Calculated properties

compound, space group, case, functional, remark, result, lab value
cadmium sulfide, P6_3mc, -, Stillinger-Weber (force field), -, cell volume per atom 24.8 Å^3/atom, CdS (F-43m): volume = 24.81 Å³/atom (diffraction)
gamma′-trinickel aluminide, -, -, AM05, doubtful: the smearing may have much effect on the result, "near-Fermi-level density of states (DOS, window half-width ≈ 0.2 eV) 1.147 states/eV per atom; avg. Fermi velocity vF 2.090 10⁵ m/s; maximum spin magnetic moment on a single atom 0.001 Bohr magnetons", "ordered moment = 0.075 μB (cubic Cu3Au type (L1_2), for Ni, magnetisation)"
Zn8S5Se3, P3m1, -, Stillinger-Weber (force field), -, elastic constant C44 30.74 GPa, -
Li3Ga, Fm-3m, -, GGA-PBEsol, -, E_f -0.21 eV/atom, -
Ga2TeSe, P3m1, -, r2SCAN+rVV10, doubtful: it includes the strain energy of another functional's geometry, E_f -0.51 eV/atom, -
In2Ga2PSb3, R3m, -, GGA-PBE, -, cell volume per atom 30.8 Å^3/atom, -
Ba3Sn2, P4_32_12, "ε_[001] = -1.5%, uniaxial", MACE-MPA-0 (machine-learned potential), -, cell volume per atom 39.7 Å^3/atom, -
ScAl5N6, R3, -, SevenNet-l3i5+D3(BJ) (machine-learned potential), -, modulus of rigidity (Hill average) 92.78 GPa; E_VRH 238.3 GPa; elastic constant C11 330.6 GPa; elastic constant C12 150.8 GPa; elastic constant C13 118.9 GPa; elastic constant C33 245.8 GPa, -
CoPtGeSi, Pm, -, GGA-PBE, -, E_f -0.45 eV/atom, -
CuAgCl2, P-4m2, at 1 GPa, PBE+D4, -, cell volume per atom 21.7 Å^3/atom, -
3C-silicon carbide, -, -, SCAN, -, cell volume per atom 10.4 Å^3/atom, volume = 10.35 Å³/atom (diffraction)
alpha-diplatinum silicide, -, "ε_[100] = +2.4%, uniaxial", GGA-PBEsol, without LO-TO splitting, highest phonon wavenumber at q = 0 (without LO–TO splitting) 344 cm-1, -
Ge3SiO8, P2/m, (010) in-plane biaxial strain of +1.6%, GW (G₀W₀@PBE), -, computed Eg^dir 4.094 eV, -
bismuth oxide, Fdd2, -, HSEsol, -, computed Eg^dir 2.862 eV, "Bi2O3 (β, tetragonal, P-421c): band gap = 2.58 eV"
HfPtS4, P2/m, (100) in-plane biaxial strain of +2%, vdW-DF-C09, -, cell volume per atom 20.0 Å^3/atom, -
delta-Pd2Al3, -, -, AM05, -, "near-Fermi-level density of states (DOS, window half-width ≈ 0.2 eV) 0.232 states/eV per atom", -